| compound | space group | case | method | remark | result | experimental value |
|---|---|---|---|---|---|---|
| HfTaS₂Te₂ | P3m1 | neutral hafnium vacancy, simulation box of 24 atoms | r2SCAN+D3(BJ) | doubtful: the result may have an error that comes from the set-up or the analysis | mean outward shift of the defect site's first shell of neighbours -0.029 Å | - |
| As2Se3 | C2/m | Mn substituting for As (6-fold site), 1 in 12 | r2SCAN+rVV10 | - | lattice constant a 13.56 Å; lattice constant b 3.738 Å; lattice constant c 9.454 Å; mean distance from the doped site to its 6 nearest neighbours 2.594 Å; change in volume per atom -1.439 % | - |
| Ca₃Zn₄ | Immm | - | r2SCAN+D4 | doubtful: it includes the strain energy of another functional's geometry | formation energy -0.2 eV per atom | - |
| Zn₃Ta₂O₈ | C2/c | bismuth incorporated on the zinc sublattice (site 1 of 2), site fraction 1/6 | AM05 | doubtful: it includes the strain energy of another functional's geometry | substitution energy 2.9 eV | - |
| Ca₃Zn | Pnma | (010) face, 9.9 Å slab | HSE06 | - | theoretical band gap 0.0 eV | - |
| Ba₂Pt₅Au₅ | Pmmm | silver incorporated on the gold sublattice (6-fold site), site fraction 1/10 | LDA | - | density of states within about 0.4 eV of the Fermi level 0.453 states/eV per atom | - |
| alpha-NiMoO₄ | - | - | LDA+U | - | largest spin moment on one atom 1.687 μB | ordered moment 1.45 μB (for Ni, 1.5 K, neutron powder diffraction) |
| TiW₃ | Immm | (010) face, 6.6 Å slab | MS-B86bl | - | density of states within about 0.2 eV of the Fermi level 1.099 states/eV per atom | - |